Computed values

| compound | symmetry | case | theory | remark | result | lab value |
|---|---|---|---|---|---|---|
| Ru3Ni5 | #65 | - | SCAN | - | density of states within about 0.2 eV of the Fermi energy 1.448 states/eV per atom | - |
| W3Ni | Pm-3n | - | TM | - | density of states within about 0.2 eV of the Fermi energy 1.020 states/eV per atom | - |
| TiRhCu2Ni2 | Imm2 | - | HSE06 hybrid DFT | - | density of states within about 0.2 eV of the Fermi energy 0.493 states/eV per atom; Hill-averaged shear modulus G_H 74.66 GPa; E_VRH 198.0 GPa; Poisson's ratio (Hill) 0.326; longitudinal wave velocity of the polycrystalline aggregate 5.680 km s⁻¹; polycrystalline transverse sound velocity 2.885 km s⁻¹ | - |
| Mn5Pt | #189 | at the lattice parameters of Mn5Ni | TPSS | - | density of states within about 0.2 eV of the Fermi energy 1.142 states/eV per atom | - |
| MgAuSb | #216 | +1% biaxial strain parallel to (001) | GGA-PBEsol | - | density of states within about 0.2 eV of the Fermi energy 0.183 states/eV per atom; Fermi-surface average of v_F 7.014 10⁵ m/s; energy relative to the unstrained structure 1.184 meV per atom; ⟨σ_∥⟩ (tension positive) 0.808 GPa | - |
| CrPt4Ni3 | #139 | uniaxially strained by -3.6% along [001] | HSE06 hybrid DFT | - | density of states within about 0.2 eV of the Fermi energy 0.357 states/eV per atom; electron spin polarization in an energy window around E_F -46.94 %; maximum spin magnetic moment on a single atom 3.027 μ_B | - |
| MoRh3Al2 | #123 | - | r2SCAN-L | doubtful: the average over energy may be far from the value at the Fermi level itself, and can even change the other way | density of states within about 0.2 eV of the Fermi energy 0.397 states/eV per atom | - |
| ZrIrGa5 | #123 | - | TPSS | - | density of states within about 0.2 eV of the Fermi energy 0.382 states/eV per atom | - |
| B11 TiAu | P4/nmm | -1.5% biaxial strain in the (110) plane | r2SCAN meta-GGA | - | density of states within about 0.2 eV of the Fermi energy 0.489 states/eV per atom; Fermi-surface average of v_F 4.236 10⁵ m/s; energy relative to the unstrained structure 8.359 meV per atom; ⟨σ_∥⟩ (tension positive) -5.211 GPa | - |
| CrFeIr2 | #47 | +3% biaxial strain parallel to (001) | HSE06 hybrid DFT | - | density of states within about 0.2 eV of the Fermi energy 0.450 states/eV per atom; electron spin polarization in an energy window around E_F -26.40 % | - |
| LaTiO3 | Imma | - | GGA-PBEsol | - | density of states within about 0.2 eV of the Fermi energy 0.458 states/eV per atom; Hill-averaged shear modulus G_H 51.56 GPa; E_VRH 142.1 GPa; Poisson's ratio (Hill) 0.378; longitudinal wave velocity of the polycrystalline aggregate 6.349 km s⁻¹; polycrystalline transverse sound velocity 2.815 km s⁻¹ | - |
| UIr2Si2 | #129 | - | PBEsol+SOC | not the ground state | density of states within about 0.2 eV of the Fermi energy 1.294 states/eV per atom; maximum spin magnetic moment on a single atom 0.774 μ_B; largest absolute orbital contribution to an atom's magnetic moment 1.292 μ_B | ordered moment 0.1 μB (for U, neutron diffraction) |
| NaAu3MnTe4 | #215 | - | rMS-RPBEl | doubtful | density of states within about 0.2 eV of the Fermi energy 0.447 states/eV per atom | - |
| UAs | #194 | starting from the wurtzite structure | r2SCAN meta-GGA | - | density of states within about 0.2 eV of the Fermi energy 0.349 states/eV per atom; Fermi-surface average of v_F 2.193 10⁵ m/s; electron spin polarization in an energy window around E_F 72.90 %; maximum spin magnetic moment on a single atom 2.724 μ_B; energy per atom referenced to the Pm-3m structure 101.2 meV per atom | UAs (NaCl type, Fm-3m): ordered moment 2.1 μB (for U, type f1 magnetic phase, neutron diffraction) |
| Bi-IV | - | uniaxially strained by -2% along [010] | HSEsol | - | density of states within about 0.2 eV of the Fermi energy 0.476 states/eV per atom; stress along the uniaxial loading direction (positive for tension) -1.104 GPa | - |
| Ti2Ag3 | I4/mmm | - | HSE06 hybrid DFT | - | density of states within about 0.2 eV of the Fermi energy 0.463 states/eV per atom; electron spin polarization in an energy window around E_F 1.45 %; C11 116.7 GPa; C12 123.9 GPa; C13 78.14 GPa; C33 152.7 GPa | - |
| HfRh2P2 | #164 | at the lattice parameters of HfCo2P2 | GGA-PBEsol | - | density of states within about 0.2 eV of the Fermi energy 0.428 states/eV per atom | - |
| La3Ga4 | Immm | - | r2SCAN meta-GGA | - | density of states within about 0.2 eV of the Fermi energy 0.574 states/eV per atom | - |
| D019 Mn3Ge | - | uniaxially strained by +1.5% along [0001] | GGA-PBEsol | - | density of states within about 0.2 eV of the Fermi energy 1.253 states/eV per atom; electron spin polarization in an energy window around E_F 49.54 %; maximum spin magnetic moment on a single atom 1.493 μ_B; energy relative to the unstrained structure 2.526 meV per atom; stress along the uniaxial loading direction (positive for tension) 5.260 GPa | unstrained Mn3Ge (hexagonal, P63/mmc): ordered moment 2 μB (for Mn, neutron diffraction) |
| TiPtTe4 | P2/m | at 1.5 GPa | LDA (VWN) | - | density of states within about 0.2 eV of the Fermi energy 0.644 states/eV per atom | - |
| Sc2Se | P-3m1 | - | r2SCAN meta-GGA | - | density of states within about 0.2 eV of the Fermi energy 0.939 states/eV per atom | - |
| Ba2FePbO6 | #225 | at 12 GPa | LAK | not the ground state | density of states within about 0.2 eV of the Fermi energy 0.107 states/eV per atom; electron spin polarization in an energy window around E_F 99.46 %; maximum spin magnetic moment on a single atom 3.473 μ_B | - |
| ordered Zr0.5Ti0.5Ir3 | #225 | uniaxially strained by -0.8% along [001] | GGA-PBEsol | - | density of states within about 0.2 eV of the Fermi energy 0.719 states/eV per atom; energy relative to the unstrained structure 0.807 meV per atom; stress along the uniaxial loading direction (positive for tension) -2.263 GPa | - |
| NiPd2Fe | P4/mmm | +1% biaxial strain in the (001) plane | HSE06 hybrid DFT | - | density of states within about 0.2 eV of the Fermi energy 0.490 states/eV per atom; electron spin polarization in an energy window around E_F -57.19 %; maximum spin magnetic moment on a single atom 3.697 μ_B | - |
| UCoP2 | #129 | - | MGGAC | - | density of states within about 0.2 eV of the Fermi energy 0.658 states/eV per atom; electron spin polarization in an energy window around E_F 68.57 %; maximum spin magnetic moment on a single atom 1.860 μ_B | - |
| B2 SnTe | - | - | optPBE-vdW | - | density of states within about 0.2 eV of the Fermi energy 0.703 states/eV per atom; Fermi-surface average of v_F 6.668 10⁵ m/s | - |
| Ni3CuInBi | #156 | - | M06-SX | - | density of states within about 0.2 eV of the Fermi energy 0.250 states/eV per atom | - |
| DyZnAl | #189 | - | GGA-PBEsol | - | density of states within about 0.2 eV of the Fermi energy 2.655 states/eV per atom; electron spin polarization in an energy window around E_F -83.80 %; maximum spin magnetic moment on a single atom 4.673 μ_B | - |
| TaWIr3Co3 | #38 | at 20 GPa | optB88-vdW | - | density of states within about 0.2 eV of the Fermi energy 0.672 states/eV per atom; maximum spin magnetic moment on a single atom 0.008 μ_B | - |
| Nb2Ti4Mo3 | #164 | - | MS-PBEl | - | density of states within about 0.2 eV of the Fermi energy 1.456 states/eV per atom | - |
| YbNi2Ge2 | I4/mmm | +1.5% uniaxial strain along [001] | r2SCAN+rVV10 | - | density of states within about 0.2 eV of the Fermi energy 0.606 states/eV per atom; energy relative to the unstrained structure 1.368 meV per atom; stress along the uniaxial loading direction (positive for tension) 1.718 GPa | - |
| EuPd5 | F-43m | - | mBEEF | - | density of states within about 0.2 eV of the Fermi energy 1.513 states/eV per atom; electron spin polarization in an energy window around E_F 54.93 %; maximum spin magnetic moment on a single atom 6.541 μ_B | - |